Calculated properties

Q: What does SevenNet-0+D3(BJ) (machine-learned potential) give for YScAl2O6 in P-3m1?
A: The bulk modulus is 186 GPa.

Task: estimate the PBEsol result for intermetallic RuFe in Cmmm (16 GPa).
Answer: calculated band gap 0.00 eV

Q: What does PET-MAD-S 1.6 (machine-learned potential) give for Ge₄Sn in I4̄m2 (remark: without LO-TO splitting)?
A: The highest zone-center phonon frequency is 270 cm-1.

Q: What does PBE give for intermetallic MoCo in P4/mmm?
A: The volume is 13.4 Å³/atom.

Task: estimate the PBEsol result for InGaAl₂O₆ (indium gallium aluminum oxide) in Cm ((010) biaxial strain, ε = +3%) (remark: doubtful).
Answer: hole mass (harmonic mean over directions) 2.829 m_e

Q: What does PET-MAD-S 1.6 (machine-learned potential) give for M'-YTaO4 in P2/c (+1.2% biaxial strain in the (001) plane)?
A: The energy relative to the unstrained cell is 2.855 meV/atom and the mean in-plane stress, positive in tension is 3.033 GPa.

Q: What does PBE give for Ba₂RuNbO₆ (barium ruthenium niobium oxide) in P4/mmm ((110) biaxial strain, ε = +2.4%) (remark: doubtful)?
A: The spin polarisation near the Fermi level is -34.83 % and the largest spin moment on one atom is 1.028 μB.

Q: What does PET-OMat-S (machine-learned potential) give for GaAl3 in Cmmm?
A: The volume is 16.9 Å³/atom.

Task: estimate the PBEsol result for Ge₄S₂SeTe in Cm (uniaxially strained by -1.5% along [001]).
Answer: lattice constant a 13.57 Å, lattice constant b 3.924 Å, lattice constant c 6.610 Å, density 5.344 g/cm³, mean distance to the nearest neighbour 2.564 Å and shortest distance from Ge to its first shell of neighbours 2.447 Å

Q: What does PBEsol give for NaGdSSe in R3m ((0001) biaxial strain, ε = +3%)?
A: The volume is 24.8 Å³/atom.

Q: What does PBEsol give for Mn₂AlAs₃ (manganese aluminum arsenide) in P6̄m2 (6 GPa) (remark: doubtful: the run may have ended in a false, metastable or unconverged electronic or spin state)?
A: The lattice constant a is 3.671 Å, the lattice constant c is 7.951 Å, the density is 6.470 g/cm³, the mean distance to the nearest neighbour is 2.463 Å, the shortest distance from Mn to its first shell of neighbours is 2.424 Å and the longest distance from Mn to its first shell of neighbours is 2.695 Å.

Q: What does vdW-DF-cx give for bcc elemental tantalum?
A: The elastic constant C44 is 77.87 GPa, the Poisson's ratio (Hill average) is 0.348, the longitudinal speed of sound in a polycrystal is 4.252 km/s, the transverse speed of sound in a polycrystal is 2.050 km/s and the elastic Debye temperature is 262.8 K.
In the lab, Ta (Im-3m) shows a C44 of 82.6 GPa (single crystal), a Poisson's ratio of 0.35 (bcc, soft annealed), a longitudinal speed of sound of 4240 m/s (bcc (A2)), a transverse speed of sound of 2036 m/s (293 K) and a Debye temperature of 230 K (approximate value).

Task: estimate the HSE06 result for TiSiC₂ in P6₃mc ((0001) biaxial strain, ε = +3%).
Answer: calculated smallest direct gap 1.908 eV

Q: What does PBEsol0 give for K₂TaNbO₆ (potassium tantalum niobium oxide) in P4/mmm (+3.6% shear deformation between [001] and [100]) (remark: doubtful: it includes the strain energy of another functional's geometry)?
A: The energy relative to the unstrained cell is 5.164 meV/atom.

Q: What does PBEsol give for CuZnInSb2 in Pmmm (remark: doubtful)?
A: The density of states at the Fermi level is 0.457 states/eV per atom.

Task: estimate the PBE result for PtZn3SiS2 in R-3m.
Answer: density of states within about 0.2 eV of the Fermi level 0.497 states/eV per atom

Q: What does GW (G₀W₀@PBE) give for anatase-type zirconium(IV) oxide?
A: The calculated smallest direct gap is 5.886 eV.
When ZrO2 (monoclinic, P21/c) is measured, the smallest direct gap is 5.3 eV (electron energy loss spectroscopy).

Task: estimate the RPBE result for hexagonal lanthanum oxysulphide in P3̄m1 ((0001) biaxial strain, ε = -0.75%).
Answer: volume 20.4 Å³/atom
Measurements on unstrained La2O2S (P-3m1) find a volume of 19.70 Å³/atom (diffraction).

Q: What does PBEsol give for common salt (NaCl) (remark: without LO-TO splitting)?
A: The highest zone-center phonon frequency is 171 cm-1.
In the lab, NaCl (Fm-3m) shows a highest zone-centre phonon of 164 cm⁻¹ (film, far-infrared transmission).

Task: estimate the r²SCAN result for intermetallic Ag₂NiSn in Fm3̄m (remark: doubtful: it includes the strain energy of another functional's geometry).
Answer: formation energy 0.24 eV/atom

Q: What does LDA give for ScGe₂SbSe₅ in P3m1?
A: The calculated band gap is 0.45 eV.

Q: What does PBEsol give for Sr₂SnZrO₆ (strontium tin zirconium oxide) in I4/m (constrained to the Sr₂SnTiO₆ lattice)?
A: The calculated band gap is 4.72 eV.

Task: estimate the PBE result for intermetallic Pt₂Al₃ in P3̄m1 (remark: without LO-TO splitting).
Answer: highest zone-center phonon frequency 349 cm-1

Task: estimate the PBE result for Ta₄Nb₃C₇ (tantalum niobium carbide) in R3̄m ((0001) biaxial strain, ε = -3%).
Answer: calculated band gap 0.00 eV